DFT results

Crystal & Symmetry & Case & expt. & Functional & Result \\
\hline
YSe₂ & C2/m, no. 12 & - & - & PBEsol & a-axis lattice constant 9.299 angstrom; b 4.408 angstrom; cell parameter along the c axis 7.531 angstrom; D_calc 5.337 g/cc; ⟨d_NN⟩ 2.672 angstrom; average bond length from Y to its 8 closest atoms 3.068 angstrom \\
ZrHfGe₂O₈ & Cm, no. 8 & pressurized to 20 GPa & - & r2SCAN & a-axis lattice constant 10.34 angstrom; b 3.733 angstrom; cell parameter along the c axis 7.462 angstrom; D_calc 6.717 g/cc; ⟨d_NN⟩ 1.856 angstrom; minimum first-shell coordination distance d_min of O 1.805 angstrom \\
ZnCd₃Se₃Te & Cm, no. 8 & - & - & HSE06 & a-axis lattice constant 16.07 angstrom; b 4.329 angstrom; cell parameter along the c axis 7.531 angstrom; D_calc 5.497 g/cc; ⟨d_NN⟩ 2.597 angstrom; β angle of the conventional unit cell 117.8 degrees \\
Cs₂SiP₂ & Ibam, no. 72 & - & a = 7.462, b = 14.127, c = 6.196 Å (diffraction, on the paper's own axes) & r2SCAN & a-axis lattice constant 7.551 angstrom; b 14.30 angstrom; cell parameter along the c axis 6.195 angstrom; D_calc 3.535 g/cc; ⟨d_NN⟩ 2.772 angstrom; average bond length from P to its 2 closest atoms 2.283 angstrom \\
Ge₃Si₆C & Cm, no. 8 & - & - & r2SCAN & a-axis lattice constant 12.47 angstrom; b 3.757 angstrom; cell parameter along the c axis 9.221 angstrom; D_calc 3.520 g/cc; ⟨d_NN⟩ 2.219 angstrom; β angle of the conventional unit cell 119.5 degrees \\
Ag₂RbKO₄ & Amm2, no. 38 & pressurized to 5 GPa & - & r2SCAN & a-axis lattice constant 5.912 angstrom; b 3.560 angstrom; cell parameter along the c axis 12.49 angstrom; D_calc 5.105 g/cc; ⟨d_NN⟩ 2.147 angstrom; minimum first-shell coordination distance d_min of O 1.980 angstrom \\
GaHg₂CsSe₄ & I222, no. 23 & - & - & r2SCAN & a-axis lattice constant 6.698 angstrom; b 8.482 angstrom; cell parameter along the c axis 9.307 angstrom; D_calc 5.776 g/cc; ⟨d_NN⟩ 2.602 angstrom; average bond length from Hg to its 2 closest atoms 2.479 angstrom \\
L10 PtCo & - & +2% [001] uniaxial strain & unstrained PtCo (P4/mmm): a = 2.691, c = 3.684 Å (diffraction); unstrained PtCo (phase not stated): density 15.74 g/cm³ (annealed, partially ordered) & r2SCAN & a-axis lattice constant 2.659 angstrom; cell parameter along the c axis 3.805 angstrom; D_calc 15.67 g/cc; ⟨d_NN⟩ 2.659 angstrom; minimum first-shell coordination distance d_min of Pt 2.659 angstrom; longest Pt–X distance (X = first-shell neighbor) 2.675 angstrom \\
SiCN2 & Pmn21 & +2% biaxial strain in the (001) plane & - & r2SCAN & a-axis lattice constant 2.686 angstrom; b 4.516 angstrom; cell parameter along the c axis 6.032 angstrom; D_calc 3.091 g/cc; ⟨d_NN⟩ 1.547 angstrom; minimum first-shell coordination distance d_min of C 1.460 angstrom \\
Ba2CN2BrI & Cm & - & - & r2SCAN & a-axis lattice constant 10.40 angstrom; b 4.714 angstrom; cell parameter along the c axis 8.407 angstrom; D_calc 4.221 g/cc; ⟨d_NN⟩ 2.293 angstrom; β angle of the conventional unit cell 95.43 degrees \\
SnCl3Br & Pmn21 & at 1.5 GPa & - & HSE06+D3 & a-axis lattice constant 7.508 angstrom; b 6.539 angstrom; cell parameter along the c axis 6.168 angstrom; D_calc 3.345 g/cc; ⟨d_NN⟩ 2.315 angstrom; minimum first-shell coordination distance d_min of Cl 2.289 angstrom \\
InNb₅ & P4/mmm, no. 123 & - & - & r2SCAN & a-axis lattice constant 3.416 angstrom; cell parameter along the c axis 9.555 angstrom; D_calc 8.627 g/cc; ⟨d_NN⟩ 2.857 angstrom; minimum first-shell coordination distance d_min of In 2.955 angstrom; longest In–X distance (X = first-shell neighbor) 3.416 angstrom \\
BiCaBO₄ & C2/m, no. 12 & - & - & r2SCAN & a-axis lattice constant 10.58 angstrom; b 5.075 angstrom; cell parameter along the c axis 7.557 angstrom; D_calc 5.688 g/cc; ⟨d_NN⟩ 1.715 angstrom; β angle of the conventional unit cell 111.2 degrees \\
Sc₃LuS₄F₄ & I4mm, no. 107 & - & - & r2SCAN & a-axis lattice constant 5.063 angstrom; cell parameter along the c axis 13.26 angstrom; D_calc 5.024 g/cc; ⟨d_NN⟩ 2.447 angstrom; minimum first-shell coordination distance d_min of Sc 2.329 angstrom; longest Sc–X distance (X = first-shell neighbor) 2.330 angstrom \\
Au3SF2 & Immm & - & - & r2SCAN+D3(BJ) & a-axis lattice constant 3.535 angstrom; b 4.696 angstrom; cell parameter along the c axis 12.03 angstrom; D_calc 10.99 g/cc; ⟨d_NN⟩ 2.268 angstrom; minimum first-shell coordination distance d_min of S 2.348 angstrom \\
PbS2 & I4/mcm & - & - & HSE06 & a-axis lattice constant 6.131 angstrom; cell parameter along the c axis 7.571 angstrom; D_calc 6.332 g/cc; ⟨d_NN⟩ 2.412 angstrom; minimum first-shell coordination distance d_min of S 2.072 angstrom; longest S–X distance (X = first-shell neighbor) 2.072 angstrom \\